Computed values

| Crystal | Symmetry | System | Method | Formation energy [eV per atom] | experimental value |
|---|---|---|---|---|---|
| cobalt(II) bromide (CoBr<sub>2</sub>) | I-42d | - | r2SCAN+U | -0.68 | CoBr2 (P-3m1): formation enthalpy = -53.5 kcal/mol (298 K) |
| intermetallic CsNa<sub>2</sub>Bi | Fm-3m | - | r2SCAN+rVV10 | -0.49 | - |
| potassium manganese fluoride (K<sub>2</sub>Mn<sub>5</sub>F<sub>12</sub>) | R-3 | - | r2SCAN+U | -2.95 | - |
| platinum thorium chloride (PtTh<sub>2</sub>Cl<sub>2</sub>) | P-3m1 | - | r2SCAN+rVV10 | -1.77 | - |
| MnCoAl2 | I4/mmm | - | r²SCAN | -0.35 | - |
| LiNiAsO4 | Imma | - | r2SCAN+U | -1.70 | - |
| LuTi2B2O | Cmmm | - | GGA-PBE | -1.46 | - |
| tantalum tin telluride (Ta<sub>4</sub>SnTe) | Pmma | - | GGA-PBE | -0.06 | - |
| potassium tetrafluoropalladate(II) (K<sub>2</sub>PdF<sub>4</sub>) | I4/mmm | - | r²SCAN | -2.35 | - |
| rhenium aluminum germanide (ReAlGe) | P4/mmm | - | r²SCAN | -0.22 | - |
| nitrogen trichloride (NCl<sub>3</sub>) | Cmc2<sub>1</sub> | - | r2SCAN+D4 | 0.39 | - |
| CuFeO(AsO<sub>4</sub>) | C2/c | - | r2SCAN+rVV10 | -1.30 | - |
| HgZnCrCl4 | I-4 | - | r2SCAN+U | -1.10 | - |
| radium gold silicide (RaAu<sub>2</sub>Si<sub>2</sub>) | I4/mmm | - | r²SCAN | -0.34 | - |
| BaSrBiS4 | P21 | - | r2SCAN+rVV10 | -1.54 | - |
| K2MnNb6Cl18 | R-3 | - | r2SCAN+U | -1.67 | - |
| lithium nickel oxide (LiNiO<sub>2</sub>) | C2/m | - | r2SCAN+rVV10 | -1.58 | LiNiO2 (R-3m): formation enthalpy = -593.2 kJ/mol (powder, 298 K, high-temperature oxide melt drop solution calorimetry) |
| Sc3Sb | Pm-3m | - | GGA-PBE | -0.49 | - |
| intermetallic ZrNbZn<sub>6</sub> | Fm-3m | - | r²SCAN | -0.23 | - |
| Rb2LiAlF6 | Fm-3m | - | HSE | -3.29 | - |
| intermetallic SrZn<sub>2</sub> | P4/nmm | - | r²SCAN | -0.23 | - |
| lanthanum nickel gallium germanide (LaNi<sub>2</sub>GaGe) | I4mm | - | r²SCAN | -0.63 | - |
| silver fluoride (AgF) | C2/c | - | r²SCAN | -1.15 | AgF (Fm-3m): formation enthalpy = -204.6 kJ/mol (298 K) |
| RbTaS₃ | P6₃mc, #186 | - | r²SCAN | -1.31 | - |
| rubidium hexafluorobromate (RbBrF<sub>6</sub>) | R-3m | - | r²SCAN | -1.55 | - |
| gold niobium selenide (AuNbSe<sub>2</sub>) | P6<sub>3</sub>/mmc | - | r²SCAN | -0.69 | - |
| lutetium arsenate (LuAsO<sub>4</sub>) | I4<sub>1</sub>/a | - | r2SCANh | -2.60 | - |
| copper beryllium sulfide (Cu<sub>2</sub>BeS<sub>2</sub>) | Ibam | - | HSE | -0.52 | - |
| NiAs-type titanium monosulfide | - | ISPIN = 1 | GGA-PBE | -1.44 | TiS (P63/mmc): formation enthalpy = -65 kcal/mol, or -1.41 eV/atom (298 K) |
| manganese molybdate (MnMoO<sub>4</sub>) | P6<sub>3</sub>mc | - | r2SCAN+U | -1.98 | MnMoO4 (C2/m): formation enthalpy = -284.8 kcal/mol (298 K, solution calorimetry) |
| iron manganese antimonide (Fe<sub>2</sub>MnSb) | Cmcm | - | r²SCAN | -0.04 | - |
| potassium copper sulfide (KCuS) | Pnma | - | r²SCAN | -0.86 | - |